In experiments on unstrained MgTl (Pm-3m), the volume is 23.88 Å³/atom (diffraction). According to DFT (PBEsol), B2 MgTl [Pm-3m] (-0.75% biaxial strain in the (001) plane) has a volume of 23.5 Å³/atom. Measurements on WB (I41/amd) find a = 3.12, c = 16.93 Å (Bg) and a density of 15.5 g/cm³ (tetragonal). According to DFT-LDA, MoB-type tungsten monoboride has a cell length a of 3.101 Å, a unit cell dimension c of 16.78 Å, a mass per unit volume of 16.03 g/cm^3, an average nearest-neighbour interatomic distance of 2.083 Å, a shortest bond length from B to its first coordination sphere of 1.868 Å and a longest B bond length in the first coordination shell of 1.868 Å. According to revTPSS, platinum palladium germanide (PtPdGe2) [Pmc21, no. 26] (remark: doubtful: it includes the strain energy of another functional's geometry) has an E_f of -0.51 eV/atom. According to PBE+D4, Ba2Al4AsP3 [P21] has a computed minimum vertical band gap of 1.161 eV. At the PET-OMAD-S (machine-learned potential) level, the In-Ga-Bi compound InGa2Bi3 [P3m1, no. 156] (+2.25% biaxial strain in the (10-10) plane, other dimensions held) shows an E_strained − E_unstrained of 8.815 meV atom⁻¹ and a mean in-plane stress σ∥ (positive = tensile) of 1.789 GPa. At the DFT (PBE) level, Sn3PtS8 [R-3m] (remark: without LO-TO splitting) shows a highest phonon wavenumber at q = 0 (without LO–TO splitting) of 325 cm^-1. According to DFT (PBEsol), indium aluminum gallium oxide (InAlGa2O6) [Cm, no. 8] has a direction-averaged hole mass mh (harmonic mean) of 1.176 m_0. At the optB88-vdW level, scandium gallium yttrium nitride (Sc2GaY3N6) [Cm, no. 8] shows an E_f of -1.72 eV/atom. According to MACE-MPA-0 (machine-learned potential), Cu2Mn6CO [P4/mmm, no. 123] has a bulk elastic modulus of 82 GPa. According to revPBE, wurtzite indium(III) phosphide [P63mc, no. 186] (+4.5% uniaxial strain along [0001]) has a lowest Γ-point phonon frequency excluding acoustic modes (imaginary reported as negative) of 56.56 cm^-1. According to PBE+D3(BJ), BiVC2 [R3m] (remark: doubtful: the cell is unstable against strain in DFT) has a stiffness matrix element C11 of 206.1 GPa, a stiffness matrix element C12 of 92.83 GPa, a stiffness matrix element C13 of 24.57 GPa, a stiffness matrix element C33 of 57.06 GPa and a stiffness matrix element C44 of -18.38 GPa. At the r2SCAN+rVV10 level, titanium orthosilicate (TiSiO4) [F-43m, no. 216] shows a volume of 20.5 Å³/atom. As measured, NbN (Fm-3m) has a band gap of 0 eV (a metal, no gap). According to hybrid DFT (HSE06), δ′-NbN [P63/mmc] has a computed band gap of 0.00 eV. Experimentally, MnSnO3 (R-3) has a volume of 12.02 Å³/atom (diffraction). At the SevenNet-l3i5 (machine-learned potential) level, MnSnO3 [R3c] shows a volume of 12.3 Å³/atom. At the PBEsol+D3(BJ) level, α-AuO2F6 (-1% uniaxial strain along [100]) shows a computed band gap of 0.00 eV. At the DFT (r2SCAN) level, the Au-Ag-Sn compound Au3Ag2Sn [C2/m, no. 12] shows a shortest bond length from Ag to its first coordination sphere of 2.859 Å and a longest Ag bond length in the first coordination shell of 3.544 Å.